Simulation summary

PET-OMat-S (machine-learned potential) run on Mg4RhCu (I422), +4.5% shear strain between [110] and [001] finished: frequency of the lowest Γ-point optical mode (negative values denote imaginary frequencies) = 108.0 cm^-1
optB86b-vdW run on LuSc3S3O4 (Amm2, #38) (remark: doubtful) finished: effective mass of electrons = 0.48 m_e
WC run on RbScO2 (P6_3/mmc, #194) finished: volume per atom = 14 A^3/atom; vs measured: volume 14.63 Å³/atom (diffraction)
HSEsol run on VTa2NbC4 (P4/mmm, #123), at the lattice parameters of TiTa2NbC4 finished: theoretical bandgap = 0.0 eV
DFT-PBEsol run on NaCl-type MgSe, -0.75% axial strain in the [111] direction finished: volume per atom = 20 A^3/atom
DFT-r2SCAN run on Ga2PAs (P2_1/m, #11) finished: Hill shear modulus = 51.89 GPa, isotropic Young's modulus in the Voigt–Reuss–Hill (VRH) scheme = 125.9 GPa, νH = 0.213, Vickers hardness predicted by an empirical model = 7.835 GPa, speed of sound (longitudinal, polycrystalline) = 5.505 km s⁻¹
DFT-PBEsol run on Sc2PdPtZn (Cm, #8) finished: average DOS within approximately ±0.4 eV of the Fermi level = 0.649 states/eV per atom, ω_max(Γ) of the simulation cell = 268.8 cm^-1, mixing energy relative to Sc2Pd2Zn and Sc2Pt2Zn in the Immm structure = -7.087 meV/atom
r2SCAN+SOC run on cubic SrFeO3, +4.5% strain along [001], no Poisson relaxation finished: theoretical bandgap = 0.0 eV; vs measured: SrFeO3 (Pm-3m): band gap 0.0 eV (film, ellipsometry)
DFT-r2SCAN run on Ca2ZnN2 (C2/m, #12) finished: mean bond length between the Ca site and its 4 nearest neighbours = 2.431 Å
PET-OMat-S (machine-learned potential) run on Ga2AlIn2N5 (R3m, #160) finished: elastic modulus C44 = 64.02 GPa, νH = 0.271, Vickers hardness predicted by an empirical model = 11.86 GPa, speed of sound (longitudinal, polycrystalline) = 6.528 km s⁻¹, aggregate shear-wave velocity VS = 3.662 km s⁻¹, Debye temperature from elastic constants = 513.2 K
DSH+SOC run on XeF2 (I4/mmm, #139), under 6 GPa finished: theoretical direct band gap = 5.555 eV
DFT-PBEsol run on HfScRh2Cu2Si4 (C222, #21) finished: speed of sound (longitudinal, polycrystalline) = 5.741 km s⁻¹, aggregate shear-wave velocity VS = 2.848 km s⁻¹, Debye temperature from elastic constants = 390.2 K